Calculated properties

[r2SCAN+rVV10] Cu2ZnSiO4 (C2/m): calculated band gap = 1.49 eV
[HSEsol] MnNi2Al3, (110) slab, ~8 Å thick, outermost Al replaced by Zn: calculated band gap = 0.00 eV
[hybrid DFT (HSE06)] Ti4AlSnC2 (P-6m2): calculated band gap = 0.00 eV
[hybrid DFT (HSE06)] (110)-oriented VCo2Ga3 surface (P4/mmm), d_slab = 3.9 Å: calculated band gap = 0.00 eV
[DFT (r2SCAN)] (11-20)-oriented KZnP surface (P-6m2), d_slab = 12.1 Å: calculated band gap = 1.58 eV
[hybrid DFT (HSE06)] UCuAs2 (P4/nmm): calculated band gap = 0.00 eV
[DFT-PBEsol] BaPb4Se5 (Immm): calculated band gap = 0.90 eV
[DFT (r2SCAN)] ZrTi5O8 (Cmmm): calculated band gap = 0.00 eV
[DFT (r2SCAN)] (101)-oriented Y4ScS4 surface (I4/m), d_slab = 9.1 Å: calculated band gap = 0.00 eV
[DFT (r2SCAN)] (100)-oriented Ag2Sn3Se8 surface (C2/m), d_slab = 12.5 Å: calculated band gap = 0.00 eV
[hybrid DFT (HSE06)] (11-20)-oriented Al5P2AsSb2 surface (R3m), d_slab = 6.1 Å: calculated band gap = 0.63 eV
[DFT-PBEsol] (110)-oriented V3SiC surface (Cmcm), d_slab = 5.8 Å: calculated band gap = 0.00 eV
[PBEsol+DMFT] BaCaRh6Ge4 (P6/mmm): calculated band gap = 0.00 eV
[DFT (r2SCAN)] (100)-oriented TiTa2NbC4 surface (I-4m2), d_slab = 8.8 Å: calculated band gap = 0.00 eV
[HSE06+D3] KPb2C2O6F (P6_3/mmc), two-dimensional crystal, layer count 2: calculated band gap = 4.44 eV [lab value: bulk KPb2C2O6F (P63/mmc): band gap 3.9 eV (UV-vis absorption edge)]
[hybrid DFT (HSE06)] Ca2Ag (I4/mcm): calculated band gap = 0.00 eV